DFT results

MACE-MPA-0 (machine-learned potential) predicts that the (100) surface of Sr2MoRuO6 (I4/m) (film 5.6 angstroms in thickness) has a surface energy of 0.83 J/m^2.
RPBE gives Mg2SnZnO4 (Cmmm) (remark: doubtful: it includes the strain energy of another functional's geometry) an E_form of -1.53 eV per atom.
DFT-PBE gives B1 scandium nitride a bulk modulus B of 193 GPa. When it is measured, the bulk modulus is 221 GPa (powder, synchrotron XRD in a diamond anvil cell to 53.9 GPa).
SCAN predicts that Cs2SnPbCl3Br3 (Pm) (remark: doubtful: it includes the strain energy of another functional's geometry) has an excess enthalpy over a mechanical mixture of Amm2 Cs2Pb2Cl3Br3 and Amm2 Cs2Sn2Cl3Br3 of 3.228 meV/atom.
DFT-PBE gives a (001) thin film of Co2Ni2Cu (thickness: approx. 12 Å, indexing: ordered cell) a work function φ of 4.48 eV.
PET-MAD-S 1.6+D3(BJ) (machine-learned potential) predicts that In2Sc5N7 (C2/m) has an E_form of -1.65 eV per atom.
WC predicts that the (110) surface of D1a MoNi4 (film 4.1 angstroms in thickness) has a density of states within about 0.2 eV of the Fermi energy of 1.412 states/eV per atom.
DFT-PBEsol gives the (10-10) surface of HfTa2C3 (P-3m1) (film 11.0 angstroms in thickness) a surface energy of 4.08 J/m^2.
SevenNet-0 (machine-learned potential) gives Al5N2P2As (R3m) an elastic tensor component C44 of 35.02 GPa, a Hill-averaged Poisson ratio of 0.341, a calculated Vickers hardness (empirical relation) of 5.024 GPa, a longitudinal sound speed in the polycrystalline material of 6.786 km s⁻¹, a polycrystalline shear wave velocity of 3.334 km s⁻¹ and a Debye temperature derived from elastic moduli of 436.6 K.
DFT-PBEsol gives In2GaAl9N12 (P31m) a m_e* of 0.27 m0.
DFT (LDA) gives Al at the Sc position (site 1 of 3) in YSc5N6 (P2/m) (1 in every 10 substituted) (remark: doubtful: it includes the strain energy of another functional's geometry) a ΔE_sub of 2.37 eV.
DFT-PBEsol gives the (100) surface of ordered NbAs0.5P0.5 (Imm2) (film 5.0 angstroms in thickness) a density of states within about 0.2 eV of the Fermi energy of 0.801 states/eV per atom.
hybrid DFT (HSE06) gives a (110) film of AgGaS2 (about 8 Å thick (on the ordered crystal's own axes), with Te for the outermost S) a computed bandgap energy of 2.62 eV.
r2SCAN+D4 gives I at the Te position (site 1 of 3) in a sheet of ordered Sb2S1.5Te1.5 (1 in every 6 substituted) (remark: doubtful: it includes the strain energy of another functional's geometry) a ΔE_sub of 0.27 eV.
DFT-PBEsol gives NaAgSc2Se4 (P4/mmm) a V/N of 20.7 Å^3/atom.
DFT (r2SCAN) gives RhAl2 (Fm-3m) a cell parameter a of 5.826 Å.
DFT-PBEsol predicts that Fe at the Ni position (next to 6 Co and 6 Ni) in IrCo2Ni (P3m1) (12.5% Fe substitution) has a density of states within about 0.4 eV of the Fermi energy of 1.212 states/eV per atom, a spin polarization near the Fermi level of -23.62 %, a total spin magnetic moment of the cell of 35.8 μB and a maximum local spin moment of 2.648 μB.
MACE-MPA-0 (machine-learned potential) predicts that Zr2PtNi (P21/m) has an E_form of -0.75 eV per atom.
DFT-PBEsol predicts that In2Ga4P2SbAs3 (P1) has an E_form of -0.25 eV per atom.
DFT-PBE gives Zr at the W position (site 3 of 4) in ordered W0.8Mo0.2N (Amm2) (12.5% Zr substitution) a density of states within about 0.4 eV of the Fermi energy of 0.481 states/eV per atom.
vdW-DF-cx predicts that a (100) film of ScInN2 (about 10 Å thick ({110} on the underlying cubic axes), with Y for the outermost Sc) has a computed bandgap energy of 0.26 eV.
PBE+D3(BJ) gives Bi at the Se position in 1T-platinum diselenide (P-3m1) (doped at 1 in 18, biaxially strained by +1.6% in the (0001) plane) a density of states within about 0.4 eV of the Fermi energy of 0.265 states/eV per atom.
HSE06+D3(BJ)-ATM predicts that the (110) surface of chalcopyrite NaPN2 (film 8.8 angstroms in thickness) has a computed bandgap energy of 4.35 eV.
rVV10 predicts that ordered W0.25Mo0.75Se0.5Te1.5 (Imm2) has a cell parameter a of 3.536 Å, a lattice parameter b of 28.18 Å and a c of 6.114 Å.